Calculated properties

formula, space group, system, theory, volume per atom [Å3/atom], measured
orthorhombic SiSSe, "Cmmm, No. 65", -, HSE06+D3(BJ), 23.4, -
KTl2InF4, Pm, -, r2SCAN, 21.2, -
tetragonal zinc chloride, "P4_2/nmc, No. 137", -, PBEsol+D3(BJ), 21.3, ZnCl2 (P21/c): volume 25.10 Å³/atom (diffraction)
NaSc2BiO6, R3, at 8 GPa, r2SCAN, 12.0, -
monoclinic zirconium trisulfide, "P2_1/m, No. 11", -2% uniaxial strain along [100], rVV10, 21.1, -
Mg7Sn, Fm-3m, -, r²SCAN+D3(BJ)+SOC, 22.0, -
AgSbO3, C2/m, -, r²SCAN-L, 14.3, "AgSbO3 (Fd-3m): volume 13.44 Å³/atom (298 K, diffraction)"
rhombohedral SbInF6, "R-3, No. 148", -, PET-OMat-S (machine-learned potential), 18.4, -
trigonal Zr3S3Se2Te, "P3m1, No. 156", -2.4% biaxial strain in the (0001) plane, optB86b-vdW, 23.5, -
tetragonal TiCdCu2S4, "I-42m, No. 121", -, PBEsol, 19.5, -
AuGaSe2, P-4m2, -, PBEsol+D3(BJ), 23.8, -
trigonal Zn2HgTe3, "P3m1, No. 156", -, LDA, 29.5, -